{"formula": "ordered Ti0.75Zr0.25S0.75Se1.25", "sg": "No. 8", "case": "pressure: 2 GPa", "xc": "r²SCAN+D3(BJ)", "lattice constant a [Å]": 23.85, "cell parameter along the b axis [Å]": 3.526, "lattice constant c [Å]": 6.101, "density [g/cm³]": 4.858, "⟨d_NN⟩ [Å]": 2.479, "min. S–1NN distance [Å]": 2.413}
{"formula": "ordered MoSe1.5Te0.25S0.25", "sg": "No. 1", "xc": "r²SCAN+D3(BJ)", "lattice constant a [Å]": 6.566, "cell parameter along the b axis [Å]": 6.803, "lattice constant c [Å]": 7.387, "density [g/cm³]": 6.514, "⟨d_NN⟩ [Å]": 2.530}
{"formula": "Mg2Pt4B", "sg": "No. 65", "case": "pressure: 9 GPa", "xc": "r2SCAN", "lattice constant a [Å]": 4.115, "cell parameter along the b axis [Å]": 11.71, "lattice constant c [Å]": 4.138, "density [g/cm³]": 13.99, "⟨d_NN⟩ [Å]": 2.268, "min. B–1NN distance [Å]": 2.057}
{"formula": "Ta6CN5", "sg": "No. 38", "xc": "r2SCAN", "lattice constant a [Å]": 5.829, "cell parameter along the b axis [Å]": 9.107, "lattice constant c [Å]": 5.213, "density [g/cm³]": 14.01, "⟨d_NN⟩ [Å]": 2.084}
{"formula": "Mg2CdCo2O5", "sg": "No. 1", "xc": "PBE+U", "lattice constant a [Å]": 4.393, "cell parameter along the b axis [Å]": 5.368, "lattice constant c [Å]": 5.376}
{"formula": "C4H10N4Se2", "sg": "P-1", "case": "at 4 GPa", "xc": "HSE06+D3", "lattice constant a [Å]": 5.644, "cell parameter along the b axis [Å]": 6.978, "lattice constant c [Å]": 9.626, "density [g/cm³]": 2.557, "⟨d_NN⟩ [Å]": 1.149}
{"formula": "H4FeO2Cl2", "sg": "C2/m", "case": "-1.5% uniaxial strain along [001]", "lab value": "H4FeO2Cl2 (C2/m): a = 7.352, b = 8.561, c = 3.637 Å (298 K, X-ray powder diffraction, on the paper's own axes); unstrained H4FeO2Cl2 (monoclinic, C2/m): density = 2.39 g/cm³ (298 K)", "xc": "r2SCAN", "lattice constant a [Å]": 7.211, "cell parameter along the b axis [Å]": 8.660, "lattice constant c [Å]": 3.532, "density [g/cm³]": 2.469, "⟨d_NN⟩ [Å]": 1.377, "min. Fe–1NN distance [Å]": 2.076}
{"formula": "Mn2NiWO6", "sg": "No. 146", "xc": "PBE+U", "lattice constant a [Å]": 5.324, "lattice constant c [Å]": 14.02}
{"formula": "TeSe", "sg": "No. 1", "case": "-0.5% uniaxial deformation along [100]", "xc": "HSE06+D3", "lattice constant a [Å]": 4.414, "cell parameter along the b axis [Å]": 4.521, "lattice constant c [Å]": 10.71, "density [g/cm³]": 5.457, "⟨d_NN⟩ [Å]": 2.509, "min. Se–1NN distance [Å]": 2.375}
{"formula": "PbSn2Mg2Te5", "sg": "I4mm", "case": "+2% uniaxial strain along [110]", "xc": "HSE06", "lattice constant a [Å]": 4.482, "lattice constant c [Å]": 30.82, "density [g/cm³]": 6.071, "⟨d_NN⟩ [Å]": 2.987, "min. Pb–1NN distance [Å]": 3.137, "maximum first-shell bond length around lead [Å]": 3.233}
{"formula": "Ti3Ni4Ge4", "sg": "Immm", "case": "+1% biaxial strain in the (001) plane", "xc": "r2SCAN", "lattice constant a [Å]": 3.815, "cell parameter along the b axis [Å]": 6.498, "lattice constant c [Å]": 12.32, "density [g/cm³]": 7.270, "⟨d_NN⟩ [Å]": 2.422, "min. Ti–1NN distance [Å]": 2.631}
{"formula": "PtIrGeSi", "sg": "Pm", "case": "-1.5% biaxial strain in the (010) plane", "xc": "r2SCAN", "lattice constant a [Å]": 5.452, "cell parameter along the b axis [Å]": 3.657, "lattice constant c [Å]": 6.042, "density [g/cm³]": 13.45, "⟨d_NN⟩ [Å]": 2.431, "min. Pt–1NN distance [Å]": 2.419}
{"formula": "Fe2AlB2", "sg": "No. 65", "case": "parallel spins", "lab value": "Fe2AlB2 (Cmmm): a = 2.923, b = 11.027, c = 2.865 Å (powder XRD, on the paper's own axes)", "xc": "PBEsol", "lattice constant a [Å]": 2.894, "cell parameter along the b axis [Å]": 11.00, "lattice constant c [Å]": 2.793, "density [g/cm³]": 5.986, "⟨d_NN⟩ [Å]": 1.996}
{"formula": "paramelaconite (Cu4O3)", "lab value": "a = 5.84, c = 9.93 Å (paramelaconite, tetragonal), density = 6.04 g/cm³ (paramelaconite, tetragonal)", "xc": "r2SCAN", "lattice constant a [Å]": 5.811, "lattice constant c [Å]": 9.877, "density [g/cm³]": 6.018, "⟨d_NN⟩ [Å]": 1.865}
{"formula": "Mo2WPt6Cu3", "sg": "No. 65", "case": "biaxially strained by -1% in the (001) plane", "xc": "r2SCAN", "lattice constant a [Å]": 3.876, "cell parameter along the b axis [Å]": 11.61, "lattice constant c [Å]": 7.569, "density [g/cm³]": 16.94, "⟨d_NN⟩ [Å]": 2.685, "min. W–1NN distance [Å]": 2.739}
{"formula": "ordered IrRh2Al1.5Ga1.5", "sg": "No. 47", "xc": "r2SCAN", "lattice constant a [Å]": 2.997, "cell parameter along the b axis [Å]": 5.981, "lattice constant c [Å]": 8.994, "density [g/cm³]": 11.19, "⟨d_NN⟩ [Å]": 2.588, "min. Al–1NN distance [Å]": 2.584}
{"formula": "ScMnCl5", "sg": "No. 15", "case": "parallel spins", "xc": "PBEsol", "lattice constant a [Å]": 9.722, "cell parameter along the b axis [Å]": 9.488, "lattice constant c [Å]": 9.575, "density [g/cm³]": 2.408, "⟨d_NN⟩ [Å]": 2.364}
{"formula": "Co4Cu3Al", "sg": "No. 8", "xc": "PBEsol", "lattice constant a [Å]": 8.269, "cell parameter along the b axis [Å]": 2.537, "lattice constant c [Å]": 8.603, "density [g/cm³]": 8.505, "⟨d_NN⟩ [Å]": 2.448, "β angle of the conventional unit cell [°]": 101.3}
{"formula": "MnFePd3Ni3", "sg": "No. 12", "xc": "PBEsol", "lattice constant a [Å]": 7.289, "cell parameter along the b axis [Å]": 7.440, "lattice constant c [Å]": 5.194, "density [g/cm³]": 10.03, "⟨d_NN⟩ [Å]": 2.597, "β angle of the conventional unit cell [°]": 134.6}
{"formula": "ordered Hg0.2Zn0.8Se0.2Te0.8", "sg": "No. 8", "case": "pressure: 4.5 GPa", "xc": "HSE06", "lattice constant a [Å]": 22.02, "cell parameter along the b axis [Å]": 4.221, "lattice constant c [Å]": 5.952, "density [g/cm³]": 6.551, "⟨d_NN⟩ [Å]": 2.537}
{"formula": "triclinic CuWO4", "case": "+3% uniaxial deformation along [001]", "lab value": "CuWO4 (P-1): a = 4.71, b = 5.845, c = 4.888 Å (on the paper's own axes); unstrained CuWO4 (P-1): density = 7.5 g/cm³ (298 K)", "xc": "r2SCAN", "lattice constant a [Å]": 4.682, "cell parameter along the b axis [Å]": 4.867, "lattice constant c [Å]": 6.053, "density [g/cm³]": 7.603, "⟨d_NN⟩ [Å]": 1.851, "min. Cu–1NN distance [Å]": 1.905}
{"formula": "ordered Sc0.25Ga0.25In0.25Al0.25N", "sg": "No. 6", "xc": "r2SCAN", "lattice constant a [Å]": 5.315, "cell parameter along the b axis [Å]": 3.322, "lattice constant c [Å]": 5.824, "density [g/cm³]": 5.047, "⟨d_NN⟩ [Å]": 1.964, "β angle of the conventional unit cell [°]": 90.14}
{"formula": "ordered AgIn0.5Ga0.5O2", "sg": "No. 164", "xc": "r2SCAN", "lattice constant a [Å]": 3.135, "lattice constant c [Å]": 12.58, "density [g/cm³]": 7.199, "⟨d_NN⟩ [Å]": 2.079}
{"formula": "FeCo5Al4", "sg": "No. 123", "case": "pressure: 5 GPa", "xc": "PBEsol", "lattice constant a [Å]": 2.801, "lattice constant c [Å]": 13.97, "density [g/cm³]": 6.945, "⟨d_NN⟩ [Å]": 2.416}